DFT results

In3Ge2 (C2/m, #12)
functional: DFT-PBE
V/N: 24.2 Å^3/atom

TiVMoN3 (P3m1)
functional: PET-OMAD-S (machine-learned potential)
heat of formation: -1.15 eV/atom

ordered Ge0.75Sn0.25 (P3m1, #156)
functional: DFT-PBEsol
N(E) within ~0.2 eV of EF: 0.096 states/eV per atom

ordered Ga0.5Al0.5P (R3m, #160)
functional: DFT-PBEsol
vt (polycrystal): 3.889 km/s
Debye temperature from elastic constants: 471.9 K

NaLaSn2O6 (P4/mmm), at 12 GPa
functional: HSE06@PBE
calculated minimum direct band gap: 4.436 eV

SrSc2Si2 (P4mm, #99)
functional: DFT-PBE
remark: doubtful
electron effective mass: 2.29 mₑ

ZrSiO4 (I41/amd, #141), -1.5% equibiaxial strain in (100)
functional: PET-OMAD-S+D3(BJ) (machine-learned potential)
energy difference ΔE with respect to the unstrained lattice: 8.196 meV atom⁻¹
avg. in-plane stress (+ = tension): -8.374 GPa

fcc Nb
functional: SevenNet-l3i5 (machine-learned potential)
energy relative to bcc: 106.2 meV atom⁻¹

w-BN, +3% equibiaxial strain in (0001)
functional: GW (G₀W₀@PBE)
calculated E_gap: 6.93 eV
experimental value: unstrained BN (hexagonal, P63/mmc): band gap 6.4 eV (approximate)

LiHTaNbO6 (R3, #146)
functional: DFT (LDA)
remark: doubtful
electron effective mass: 1.91 mₑ

Ca6Bi3Br2Cl (P31m, #157)
functional: vdW-DF2
V/N: 38.7 Å^3/atom

Sn2Mo2Se7Te (Pm, #6)
functional: PBE+D3(BJ)
heat of formation: -0.33 eV/atom

Nb3CS2 (P-3m1), at 12 GPa
functional: DFT-PBEsol
volumetric change: -5.298 %

AlBN2 (P3m1, #156), +3% equibiaxial strain in (0001)
functional: DFT-PBEsol
energy difference ΔE with respect to the unstrained lattice: 23.40 meV atom⁻¹
avg. in-plane stress (+ = tension): 14.58 GPa

ordered Zr0.4Ti0.6N (R-3m, #166), +1.5% equibiaxial strain in (0001)
functional: DFT-PBEsol
strain perpendicular to the (0001) plane: -1.193 %

BiNbO4 (Cmmm, #65)
functional: DFT-PBEsol
remark: without LO-TO splitting
maximum zone-center phonon frequency (no LO-TO splitting): 733 cm⁻¹
experimental value: BiNbO4 (Pnna): highest zone-centre phonon 894 cm⁻¹ (powder, Raman scattering at room temperature)